Formula, Space group, System, Theory, Cell volume per atom [Å³/atom], expt.
CrFe₂ZnN, P4/mmm, -, SevenNet-0 (machine-learned potential), 10.8, -
alpha-NbO2, I41/a, +0.5% biaxial strain in the (001) plane, PBEsol, 11.7, unstrained NbO2 (I41/a): volume 11.71 Å³/atom (diffraction)